First-principles data

In the lab, unstrained WMn3O6 (Ni3TeO6-type, R3) shows an ordered moment of 4.4 μB (for Mn, 5 K, neutron powder diffraction). Within DFT-PBEsol, WMn3O6 in R-3 (-0.5% uniaxial strain along [11-20]) (remark: not the ground state) is found to have a largest spin moment on one atom of 4.363 μB, an energy relative to the unstrained cell of 0.143 meV/atom and a uniaxial stress, positive in tension of -0.593 GPa.
FeSc4SeS2 in P2/m was studied in DFT (LDA), where its density of states within about 0.2 eV of the Fermi level equals 0.358 states/eV per atom.
In the lab, unstrained Mn4N (Pm-3m) shows an ordered moment of 0.9 μB (for Mn, face-centre site). Within DFT (LDA), Mn4N in Pm-3m (-0.8% uniaxial strain along [111]) is found to have a density of states within about 0.2 eV of the Fermi level of 0.918 states/eV per atom, a spin polarisation near the Fermi level of 54.43 %, a largest spin moment on one atom of 2.599 μB, an energy relative to the unstrained cell of 0.790 meV/atom and a uniaxial stress, positive in tension of -3.312 GPa.
Within DFT-PBEsol, In6ZrHf in P4/mmm is found to have a density of states within about 0.4 eV of the Fermi level of 0.315 states/eV per atom and an energy relative to the P4/nmm order of 0.085 meV/atom.
Fe6InSb in P4/mmm (+2.4% biaxial strain in the (001) plane) was studied in DFT-HSE06, where its magnetic moment equals 2.21 μB/atom.
MoCo3Si4 in R3 (+0.5% biaxial strain in the (0001) plane) was studied in OFR2, where its density of states within about 0.2 eV of the Fermi level equals 0.743 states/eV per atom.
Au3CuRb4O8 in Cm (at 1.5 GPa) was studied in DFT-HSE06, where its lattice constant a equals 9.032 Å, its lattice constant b equals 11.71 Å, its lattice constant c equals 6.532 Å, its density equals 5.761 g/cm³, its mean distance to the nearest neighbour equals 2.134 Å and its shortest distance from Rb to its first shell of neighbours equals 2.758 Å.
Within N12, AlFeNbMg in F-43m (on the lattice of MgNbRuAl) is found to have an electron effective mass of 0.41 m_e.